First-principles data

crystal & space group & observed & functional & atomic volume [Å³ per atom] \\
\hline
orthorhombic Ti$_2$CrN$_3$ & Immm & - & PET-OMat-S (machine-learned potential) & 9 \\
rhombohedral NaLiMgMn$_3$O$_8$ & R3m & - & DFT (PBE) & 11 \\
monoclinic Hf$_3$ZrNb$_2$C$_3$N$_3$ & Pm & - & DFT (PBEsol) & 12 \\
BaCd2Sb2 & P-3m1 & - & DFT (PBE) & 34 \\
rhombohedral GaF$_3$ & R$\bar{3}$c & volume = 11.77 Å³/atom (293 K, diffraction) & revPBE+D3(BJ) & 12 \\
GaP3O9 & Cc & - & DFT (LDA) & 12 \\
MnP-type PtGe & - & volume = 16.14 Å³/atom (diffraction) & MACE-MPA-0 (machine-learned potential) & 17 \\
WMoTe4 & Cm & - & rVV10 & 27 \\
rock-salt PbSe & - & volume = 28.45 Å³/atom (120 K, diffraction) & DFT (LDA) & 27 \\
monoclinic Hf$_2$ZrS$_4$Se$_2$ & Cm & - & optB88-vdW & 24 \\
Pb3STe2 & P-3m1 & - & DFT (PBE) & 32 \\
monoclinic SnGeS$_2$Se$_2$ & Pm & - & PBE+D3(BJ) & 22 \\
cubic MgO & Fm$\bar{3}$m & volume = 9.35 Å³/atom (300 K, diffraction) & DFT (r2SCAN) & 9 \\
tetragonal Co$_2$Ni$_2$Al$_3$In & I4mm & - & DFT (PBEsol) & 12 \\
monoclinic TaNbO$_5$ & Cm & - & PBEsol+U & 14 \\
InGaAl2S6 & Cm & - & PET-OMat-S+D3(BJ) (machine-learned potential) & 20 \\